DFT results

## WP (P-6m2)
LAK results
density of states within about 0.2 eV of the Fermi level: 0.364 states/eV per atom
mean Fermi velocity: 6.977 10⁵ m/s

## hexagonal hafnium(III) nitride (HfN) (P6_3/mmc)
PBE results
density of states within about 0.2 eV of the Fermi level: 0.263 states/eV per atom

## trigonal ruthenium nickel silicide (RuNi2Si6) (P-3m1), +1.6% biaxial strain in the (0001) plane
PBEsol results
density of states within about 0.2 eV of the Fermi level: 0.273 states/eV per atom
mean in-plane stress, positive in tension: 4.484 GPa

## tetragonal SnPbO2Se (P4/mmm)
PBE results
density of states within about 0.2 eV of the Fermi level: 0.119 states/eV per atom

## LiCuH2 (P4/mmm)
vdW-DF results
density of states within about 0.2 eV of the Fermi level: 0.127 states/eV per atom

## cubic Cu-W-Mo-Al compound CuWMoAl (F-43m)
PBE results
density of states within about 0.2 eV of the Fermi level: 0.553 states/eV per atom
mean Fermi velocity: 5.132 10⁵ m/s
shear modulus (Hill average): 41.61 GPa
Young's modulus (Hill average): 116.4 GPa
elastic constant C11: 206.7 GPa
elastic constant C12: 185.4 GPa

## hexagonal tantalum niobium phosphide (TaNbP2) (P-6m2), +2.25% biaxial strain in the (0001) plane
TPSS results
remark: doubtful
density of states within about 0.2 eV of the Fermi level: 0.189 states/eV per atom

## delta-tantalum(III) nitride
rev-vdW-DF2 results
remark: doubtful
density of states within about 0.2 eV of the Fermi level: 0.378 states/eV per atom

## orthorhombic Ir-Pt compound IrPt7 (Cmmm)
RPBE results
density of states within about 0.2 eV of the Fermi level: 1.662 states/eV per atom

## InHF (F-43m)
LDA results
density of states within about 0.2 eV of the Fermi level: 0.517 states/eV per atom
mean Fermi velocity: 3.489 10⁵ m/s

## cubic niobium(III) nitride (NbN) (Fm-3m), on the lattice of HfN
PBEsol results
density of states within about 0.2 eV of the Fermi level: 0.537 states/eV per atom
mean Fermi velocity: 7.783 10⁵ m/s
shear modulus (Hill average): 107.5 GPa
Young's modulus (Hill average): 280.0 GPa
elastic constant C11: 485.5 GPa
elastic constant C12: 112.0 GPa
experiment: unstrained NbN (Fm-3m): shear modulus 165 GPa (Voigt average of elastic constants measured by neutron scattering), C11 608 GPa (295 K, neutron scattering), C12 134 GPa (295 K, neutron scattering); unstrained NbN (cubic, Fm-3m): Young's modulus 360 GPa (298 K)

## Ag4CuAuIn2 (Pmm2), on the lattice of Ag4CuNiIn2
WC results
density of states within about 0.2 eV of the Fermi level: 0.307 states/eV per atom